Calculated properties

crystal  symmetry  case  method  volume [Å³ per atom]  experiment
CsCl-type PdMg  Pm-3m  -  DFT-PBE  17  volume 15.19 Å³/atom (diffraction)
high-temperature clinoenstatite (magnesium metasilicate)  -  -0.75% (001) biaxial strain  rigid-ion Morse (force field)  11  unstrained MgSiO3 (Pbca): volume 10.42 Å³/atom (diffraction)